{"compound": "orthorhombic perovskite RuPbO3", "space_group": "No. 62", "method": "r2SCAN", "maximum local magnetic moment [μB]": 1.11, "saturation magnetization [T]": 0.38, "spin polarization ratio at the Fermi energy (absolute value) [%]": 96, "E(lowest non-FM order) − E(FM) [meV per magnetic atom]": 30}
{"compound": "Li4Co3FeP4O16", "space_group": "No. 6", "method": "r2SCAN+U", "maximum local magnetic moment [μB]": 3.45, "saturation magnetization [T]": 0.04, "E(lowest non-FM order) − E(FM) [meV per magnetic atom]": -9}
{"compound": "Rb2Ce3O6 (rubidium cerium oxide)", "space_group": "No. 12", "method": "r2SCAN", "remark": "the magnetic order is undecided", "maximum local magnetic moment [μB]": 0.64, "saturation magnetization [T]": 0.10, "spin polarization ratio at the Fermi energy (absolute value) [%]": 100, "E(lowest non-FM order) − E(FM) [meV per magnetic atom]": 0.0}
{"compound": "VFeO4-II", "experimental value": "VFeO4 (P-1): ordered moment = 4.51 μB (for Fe, the largest of three sites, along the ellipse's major axis, at 2 K, by neutron diffraction)", "method": "r2SCAN", "maximum local magnetic moment [μB]": 3.86, "saturation magnetization [T]": 0.00, "E(lowest non-FM order) − E(FM) [meV per magnetic atom]": -46}